DFT (r2SCAN) run on monoclinic samarium niobate finished: static dielectric constant ε_0 = 20.0 [expt.: static permittivity = 17.3 (polycrystal, 95.6% dense, Hakki-Coleman microwave resonator)]
DFT (r2SCAN) run on rhombohedral potassium iodate in R3m finished: static dielectric constant ε_0 = 9.3 [expt.: KIO3 (P1): static permittivity = 10 (293 K, at 100 kHz)]
DFT (r2SCAN) run on K2Mo3O10 in C2/c finished: static dielectric constant ε_0 = 8.5 [expt.: static permittivity = 5.6 (ceramic, microwave, sintered at 520 C)]
HSEsol run on monoclinic lanthanum orthophosphate (LaPO4) in P21/c finished: static dielectric constant ε_0 = 11.4 [expt.: static permittivity = 10.4 (polycrystal, microwave resonance)]